First-principles data

In4N2AsSb (space group P-4m2, No. 115) by MS-B86bl → computed band gap 0.00 eV
ScTlSe2O8 (space group P-3m1) by MS0 (remark: doubtful: it includes the strain energy of another functional's geometry) → E_f -1.45 eV/atom
Ti3Re8Al (space group P3m1), -1.5% biaxial strain in the (0001) plane by r2SCAN → computed band gap 0.00 eV
C10F8N2 (space group P2_1/c, No. 14) by r²SCAN+D3(BJ) → average distance from the F site to the atoms in its nearest-neighbour shell 1.333 angstrom
Zr6RuTeSe (space group P-6) by PBEsol → E_f -0.71 eV/atom
ZnBa2O3 (space group Immm, No. 71), uniaxial strain ε = -1% along [100] by r2SCAN → strain energy per atom 0.639 meV/atom, uniaxial stress (+ tensile, − compressive) -0.971 GPa
Zn3SSe2 (space group P3m1, No. 156) by PBEsol → computed band gap 1.28 eV
Al4In2N5As (space group P3m1, No. 156) by optPBE-vdW → volume 14.2 Å3/atom
coesite (SiO2) (space group C2/c, No. 15), biaxial ε∥ = +2%, (100) plane by non-SCC DFTB (tight binding) → volume 11.3 Å3/atom [experimental value: unstrained SiO2 (C2/c): volume = 11.38 Å³/atom (diffraction)]
LiRbH2Br2Cl2 (space group C2, No. 5), C2 ordered phase, 44% dissimilar pairs by r2SCAN → volume 25.5 Å3/atom
scheelite-type WCaO4 by MACE-MPA-0 (machine-learned potential) → volume 13.7 Å3/atom [experimental value: volume = 13.03 Å³/atom (diffraction)]
Sn3Pb3S2Se4 (space group P-3m1, No. 164) by PET-OMat-S (machine-learned potential) → stiffness matrix element C44 39.36 GPa, polycrystalline Poisson's ratio ν (Hill average) 0.286, longitudinal sound velocity vl (polycrystalline) 3.430 km/s, transverse acoustic velocity vT in polycrystalline form 1.877 km/s, Debye characteristic temperature from elastic data 205.4 K
GaIn5P4Sb2 (space group Pmm2, No. 25), biaxial ε∥ = +1.6%, (010) plane by r2SCAN → volume 28.2 Å3/atom
AlCd2AgSe4 (space group Cm, No. 8), +3% [100] uniaxial strain, lateral dimensions fixed by AM05 → computed band gap 0.16 eV
CsCl-type CoSi by SevenNet-l3i5 (machine-learned potential) (remark: doubtful: the cell is unstable against strain in DFT) → stiffness matrix element C11 174.0 GPa, stiffness matrix element C12 211.3 GPa, stiffness matrix element C44 98.23 GPa
InGaAl5As7 (space group R3m) by HSE06 → computed minimum direct band gap 1.541 eV, polycrystalline shear modulus in the Voigt-Reuss-Hill approximation 42.06 GPa, Hill-averaged Young's modulus 105.6 GPa, stiffness matrix element C11 135.5 GPa, stiffness matrix element C12 44.05 GPa, stiffness matrix element C13 36.13 GPa
Sn3Au3NiIn2 (space group P3m1, No. 156) by HSE06 → computed band gap 0.00 eV
CuEr2BaO5 (space group Immm, No. 71) by r2SCAN → average DOS within approximately ±0.2 eV of the Fermi level 0.096 states/eV per atom, spin polarisation in the vicinity of the Fermi level 3.99 %, maximum local spin moment 2.946 μ_B
Sn4CGe3 (space group P3m1, No. 156), applied [0001]–[1-100] shear of +1.8% by HSE06 → computed band gap 0.00 eV
Fe3UB2 (space group P6/mmm, No. 191), biaxial ε∥ = +4.5%, (0001) plane by r2SCAN → volume 11.1 Å3/atom [experimental value: unstrained Fe3UB2 (P6/mmm): volume = 11.04 Å³/atom (diffraction)]
In4Ti5Ge (space group P4/mmm, No. 123) by rSCAN → average DOS within approximately ±0.2 eV of the Fermi level 0.683 states/eV per atom
SnZnP14 (space group Pnma, No. 62), +3% [010] uniaxial strain, lateral dimensions fixed by HSE06 → computed minimum direct band gap 1.833 eV, strain energy per atom 10.38 meV/atom, uniaxial stress (+ tensile, − compressive) 4.996 GPa [experimental value: unstrained SnZnP14 (Pnma): band gap = 1.6 eV]
Sn2Co4CuMn (space group P4/mmm, No. 123) by LDA → net magnetization 0.61 Bohr magnetons per atom
In5Cu2Ag (space group Cm, No. 8) by PBEsol (remark: doubtful: the k-mesh, or the interpolation on it, may be too coarse) → average DOS within approximately ±0.2 eV of the Fermi level 0.321 states/eV per atom